Simulation summary

monoclinic RuCuAl4 (C2/m) was studied in HSE12s, where its average volume per atom equals 13.9 Å^3/atom.
Within r²SCAN+rVV10, trigonal SnHgSe2 (P3m1) is found to have an average volume per atom of 30.8 Å^3/atom.
Within PET-MAD-S 1.6+D3(BJ) (machine-learned potential), triclinic C14H12N2Se4 (P-1) (P = 2 GPa) (remark: doubtful: it relaxed to a cell whose proportions differ from the given one's by over 8%) is found to have an average volume per atom of 10.5 Å^3/atom.
Within r²SCAN+rVV10, tetragonal Y2OsPt3Si4 (P-4m2) is found to have an average volume per atom of 16.8 Å^3/atom.
trigonal Ga5Al3Se7S (P3m1) (P = 1.5 GPa) was studied in r²SCAN+D3(BJ), where its average volume per atom equals 23.2 Å^3/atom.
Ba2UP2O10 (C2/m) was studied in GGA-PBEsol, where its average volume per atom equals 15.4 Å^3/atom. In the lab, Ba2UP2O10 (C2/m) shows a volume of 15.35 Å³/atom (293 K, diffraction).
orthorhombic Ta4MoSi3 (Cmmm) (P = 2 GPa) was studied in GGA-PBEsol, where its average volume per atom equals 15.4 Å^3/atom.
Within GGA-PBEsol, rhombohedral Cd2Zn3Se3Te2 (R3m) (P = 1 GPa) is found to have an average volume per atom of 26.4 Å^3/atom.
orthorhombic Cs3AgGe4 (Pmmn) was studied in MACE-MPA-0 (machine-learned potential), where its average volume per atom equals 38.4 Å^3/atom.
Within SevenNet-0 (machine-learned potential), triclinic Cu3AgPb2Te6 (P1) is found to have an average volume per atom of 32.1 Å^3/atom.
orthorhombic NbCo6Ag5 (Cmmm) was studied in HSE06 (remark: doubtful), where its average volume per atom equals 15.3 Å^3/atom.
Within HSE06+D3, orthorhombic Ti2I5Br (Amm2) is found to have an average volume per atom of 36.4 Å^3/atom.
Within PET-OMat-S (machine-learned potential), Sr4PdCuZn2 (P-62m) is found to have an average volume per atom of 34.1 Å^3/atom.
Within GGA-PBEsol, orthorhombic BaPbZr2O6 (Pmm2) is found to have an average volume per atom of 14.6 Å^3/atom.
orthorhombic In4NAs3 (Pmm2) ((001) in-plane biaxial strain of +0.75%) was studied in r²SCAN, where its average volume per atom equals 24.8 Å^3/atom.
Within HSE06, orthorhombic W6CoPtNi4 (Amm2) is found to have an average volume per atom of 13.3 Å^3/atom.
rhombohedral BaScB2O6 (R-3) (under uniaxial strain of +1% in the [1-100] direction) was studied in SevenNet-0 (machine-learned potential), where its average volume per atom equals 13.7 Å^3/atom.
trigonal Hg2Cd4S3Se3 (P3m1) was studied in PET-MAD-S 1.6 (machine-learned potential), where its average volume per atom equals 27.3 Å^3/atom.
Within SevenNet-l3i5 (machine-learned potential), orthorhombic NiPt3Te4 (Fmmm) is found to have an average volume per atom of 26.1 Å^3/atom.
Within r²SCAN, monoclinic Na2SnSeTe (P21/m) is found to have an average volume per atom of 32.5 Å^3/atom.
Within MACE-MPA-0+D3(BJ) (machine-learned potential), orthorhombic AgC4N3 (Ima2) ((010) in-plane biaxial strain of +1.6%) is found to have an average volume per atom of 15.1 Å^3/atom.
Within r²SCAN, orthorhombic Ir3Pd5 (Cmmm) is found to have an average volume per atom of 14.6 Å^3/atom.
Mg3HgZnS5 (R3m) was studied in SevenNet-0 (machine-learned potential), where its average volume per atom equals 23.3 Å^3/atom.
cubic LaTiO3 (P = 4 GPa) was studied in r²SCAN, where its average volume per atom equals 12.0 Å^3/atom. Experimentally, LaTiO3 (Pm-3m) at ambient pressure has a volume of 12.05 Å³/atom (diffraction).
tetragonal HfPtS4 (I41md) was studied in r²SCAN, where its average volume per atom equals 20.5 Å^3/atom.
rhombohedral MgTiCl6 (R-3) was studied in r²SCAN, where its average volume per atom equals 22.7 Å^3/atom.
Within r²SCAN, cubic Cs2AgIrCl6 (Fm-3m) is found to have an average volume per atom of 26.6 Å^3/atom.
orthorhombic Co7Ni5 (Pmm2) (under uniaxial strain of +1% in the [001] direction) was studied in HSE06 (remark: doubtful: the cell isn't fully relaxed), where its average volume per atom equals 11.8 Å^3/atom.
orthorhombic AgTlMnTe2 (F222) (P = 1.5 GPa) was studied in MACE-MPA-0 (machine-learned potential), where its average volume per atom equals 27.9 Å^3/atom.
orthorhombic Ta4ReWMnCu (Pmm2) was studied in r²SCAN, where its average volume per atom equals 15.6 Å^3/atom.
Within r²SCAN+D3(BJ), triclinic C24H12Cl4N4O2S8 (P-1) is found to have an average volume per atom of 12.7 Å^3/atom. As measured, it has a volume of 13.26 Å³/atom (293 K, diffraction).
Within rVV10, V5Ru3 (P4/mmm) (+1.5% biaxial strain in the (001) plane) is found to have an average volume per atom of 13.9 Å^3/atom.